{"compound": "orthorhombic intermetallic WMoNi₂", "space_group": "Pmm2", "method": "LAK", "N(E) within ~0.2 eV of EF [states/eV per atom]": 0.756}
{"compound": "Nb2CuAl", "space_group": "Pmmm", "system": "-0.5% biaxial strain in the (001) plane", "method": "r2SCAN", "remark": "doubtful", "Fermi velocity averaged over the Fermi surface [10⁵ m/s]": 3.807}
{"compound": "Ni2GeSi", "space_group": "Pmn21", "system": "-1% uniaxial strain along [100]", "method": "PBE", "N(E) within ~0.2 eV of EF [states/eV per atom]": 0.282, "energy relative to the unstrained structure [meV/atom]": 0.406, "uniaxial stress σ (positive in tension) [GPa]": -0.880}
{"compound": "trigonal Na₆S₅O", "space_group": "P3", "system": "+2% uniaxial strain along [1-100]", "method": "PBEsol", "energy relative to the unstrained structure [meV/atom]": 1.008, "uniaxial stress σ (positive in tension) [GPa]": 0.760}
{"compound": "FePtPdNi", "space_group": "P2/m", "system": "+3% uniaxial strain along [100]", "method": "r2SCAN+rVV10", "N(E) within ~0.2 eV of EF [states/eV per atom]": 0.793, "Fermi velocity averaged over the Fermi surface [10⁵ m/s]": 3.670, "spin polarization near the Fermi level [%]": -59.05, "maximum local spin moment [Bohr magnetons]": 3.296}
{"compound": "orthorhombic Ba₃HfTi₂O₉ (barium hafnium titanium oxide)", "space_group": "Pmm2", "system": "+1.6% uniaxial strain along [010]", "method": "PBE", "average electron effective mass [m_e]": 0.83}
{"compound": "FeCoNi2", "space_group": "R-3m", "method": "SevenNet-l3i5 (machine-learned potential)", "isotropic shear modulus μ (Hill approximation) [GPa]": 90.74, "E_Hill [GPa]": 218.8, "elastic stiffness c11 [GPa]": 273.1, "elastic stiffness c12 [GPa]": 50.31, "elastic stiffness c13 [GPa]": 26.13, "elastic stiffness c33 [GPa]": 368.2}
{"compound": "fcc Ru", "method": "LDA", "K0 [GPa]": 358, "experiment": "Ru (P63/mmc): bulk modulus 320.8 GPa (298 K, isothermal)"}
{"compound": "MgZn7O8", "space_group": "Pm", "method": "rigid-ion Morse (force field)", "V/N [Å³/atom]": 11.7}
{"compound": "HfTaO4", "space_group": "P21/c", "method": "PBE", "minimum Ta–neighbor distance d_min [Å]": 2.040}
{"compound": "cubic SrPbO₃ (strontium lead oxide)", "space_group": "Pm3̄m", "method": "PBEsol", "V/N [Å³/atom]": 15.1, "experiment": "SrPbO3 (Pnma): volume 14.54 Å³/atom (diffraction)"}
{"compound": "orthorhombic CrGaF₅ (chromium gallium fluoride)", "space_group": "Immm", "system": "+1.5% biaxial strain in the (010) plane", "method": "SevenNet-0 (machine-learned potential)", "V/N [Å³/atom]": 13.8}
{"compound": "tetragonal Co₂Pt₃Si₁₀ (cobalt platinum silicide)", "space_group": "I4/mmm", "system": "at 4.5 GPa", "method": "PBEsol", "N(E) within ~0.4 eV of EF [states/eV per atom]": 0.174}
{"compound": "hexagonal Li₂Ni₃NbO₈ (lithium nickel niobium oxide)", "space_group": "P6₃mc", "system": "-4.5% biaxial strain in the (0001) plane, other dimensions held", "method": "SevenNet-l3i5 (machine-learned potential)", "energy relative to the unstrained structure [meV/atom]": 35.05, "average in-plane stress (tensile positive) [GPa]": -13.30}
{"compound": "orthorhombic Zn₆B₂C₃O₃", "space_group": "Pmm2", "system": "at 12 GPa", "method": "PBE", "V/N [Å³/atom]": 10.2}
{"compound": "tetragonal intermetallic SrAl₄", "space_group": "I4/mmm", "method": "PBEsol", "remark": "doubtful", "N(E) within ~0.2 eV of EF [states/eV per atom]": 0.240}
{"compound": "tetragonal VHfCN", "space_group": "P4/mmm", "method": "PBE", "vt (polycrystal) [km/s]": 4.201, "elastic-constant Debye temperature TD [K]": 627.0}
{"compound": "orthorhombic AuSbPI", "space_group": "Pmc2₁", "system": "at 4 GPa", "method": "PBE+D3(BJ)", "N(E) within ~0.2 eV of EF [states/eV per atom]": 0.448}
{"compound": "monoclinic WTaSeTe₃", "space_group": "Pm", "method": "LAK", "N(E) within ~0.4 eV of EF [states/eV per atom]": 0.369}
{"compound": "trigonal GaAl₇N₈ (gallium aluminum nitride)", "space_group": "P3m1", "system": "at 4.5 GPa", "method": "PBE0@PBE", "theoretical minimum direct band gap [eV]": 5.545}
{"compound": "hexagonal HgS (mercury sulfide)", "space_group": "P6₃mc", "method": "r2SCAN", "K0 [GPa]": 58, "experiment": "HgS (phase not stated): bulk modulus 68.6 GPa"}
{"compound": "rhombohedral In₂NSb", "space_group": "R3m", "method": "PBEsol", "remark": "doubtful", "Fermi velocity averaged over the Fermi surface [10⁵ m/s]": 4.901}
{"compound": "tetragonal Sr₂RuBiO₆ (strontium ruthenium bismuth oxide)", "space_group": "P4/mmm", "system": "on the lattice of Sr2RuNbO6", "method": "PBE", "net magnetic moment μ [μ_B/atom]": 0.18}
{"compound": "tetragonal Na₂HgI₄ (sodium mercury iodide)", "space_group": "I4̄", "system": "-2% biaxial strain in the (001) plane", "method": "r2SCAN", "lattice parameter a [Å]": 6.663, "unit-cell parameter c [Å]": 13.73, "ρ [g/cm3]": 4.110, "average nearest-neighbour interatomic distance [Å]": 2.902, "d_min(Na–first shell) [Å]": 3.058, "d_max from Na to its first coordination shell [Å]": 3.060}